Calculated properties

| compound | symmetry | case | functional | remark | result | experimental value |
|---|---|---|---|---|---|---|
| ordered In0.5Sc0.5N | P3m1 | - | PBEsol | without LO-TO splitting | maximum zone-center phonon frequency (no LO-TO splitting) 561 cm-1 | - |
| purple plague (AuAl2) | Fm-3m | +2% biaxial strain in the (001) plane | r²SCAN | - | computed bandgap energy 0.00 eV | unstrained AuAl2 (Fm-3m): band gap 0 eV (a metal, no gap) |
| BeZn3S4 | P-43m | - | rSCAN | doubtful: it includes the strain energy of another functional's geometry | formation energy referenced to the F-43m phases of ZnS and BeS 20.89 meV/atom | - |
| Au | Fm-3m | -2% biaxial strain in the (001) plane | EAM (force field) | - | strain-induced change in total energy 3.371 meV/atom; mean in-plane stress (negative in compression) -1.700 GPa | - |
| L10 NiCu | P4/mmm | - | PET-OMat-S (machine-learned potential) | - | lowest zone-centre optic mode frequency (negative when imaginary) 198.4 cm-1 | - |
| hexagonal close-packed Ti | - | +0.8% biaxial strain in the (0001) plane | PBEsol | - | resistivity–mean free path product in the basal plane 11.97 10⁻¹⁶ Ω m²; bulk resistivity × MFP, c direction 10.24 10⁻¹⁶ Ω m²; strain-induced change in total energy 1.115 meV/atom; mean in-plane stress (negative in compression) 1.552 GPa | - |
| ZrB2 | P6/mmm | on the lattice of TiB2 | PBEsol | - | density of electronic states g(E) within roughly 0.2 eV on either side of the Fermi level 0.094 states/eV per atom; Drude ħω_p (rms average over x, y and z) 4.843 eV; in-plane Drude plasma frequency 5.009 eV; bulk resistivity × MFP, directional mean 20.73 10⁻¹⁶ Ω m²; resistivity–mean free path product in the basal plane 18.98 10⁻¹⁶ Ω m²; bulk resistivity × MFP, c direction 25.43 10⁻¹⁶ Ω m² | - |
| B2 AuZn | Pm-3m | at 20 GPa | PBEsol | - | atomic volume 13.8 Å3/atom | AuZn (Pm-3m) at ambient pressure: volume 16.23 Å³/atom (diffraction) |
| face-centered cubic Ag | - | at 4.5 GPa | PBEsol | - | atomic volume 16.1 Å3/atom | Ag (Fm-3m) at ambient pressure: volume 17.05 Å³/atom (293 K, diffraction) |
| fcc Ir | - | -3% biaxial strain in the (001) plane | PBEsol | - | atomic volume 13.5 Å3/atom | unstrained Ir (Fm-3m): volume 14.15 Å³/atom (diffraction) |
| sphalerite-type CdTe | - | -1.5% biaxial strain in the (110) plane | r²SCAN+D4 | - | electron band mass 0.09 m₀ | unstrained CdTe (F-43m): electron mass 0.11 m_e (298 K) |
| LiH | Fm-3m | - | PET-OMAD-S (machine-learned potential) | - | bulk modulus 37 GPa | bulk modulus 32.35 GPa (single crystal, 298 K, 7Li isotope, adiabatic) |
| AlB2-type TiB2 | P6/mmm | -4.5% biaxial strain in the (0001) plane | RPBE | - | bulk resistivity × MFP, c direction 22.74 10⁻¹⁶ Ω m²; strain-induced change in total energy 79.68 meV/atom; mean in-plane stress (negative in compression) -34.98 GPa | - |
| zinc-blende GaAs | F-43m | -1.2% uniaxial strain along [110] | GFN1-xTB (tight binding) | - | atomic volume 24.0 Å3/atom | unstrained GaAs (F-43m): volume 22.59 Å³/atom (diffraction) |
| GeSi7 | P-4m2 | - | PBEsol | - | hole effective mass (harmonic mean over directions) 0.205 m₀ | - |
| AgCuSn2 | P3m1 | - | SevenNet-0 (machine-learned potential) | - | atomic volume 21.6 Å3/atom | - |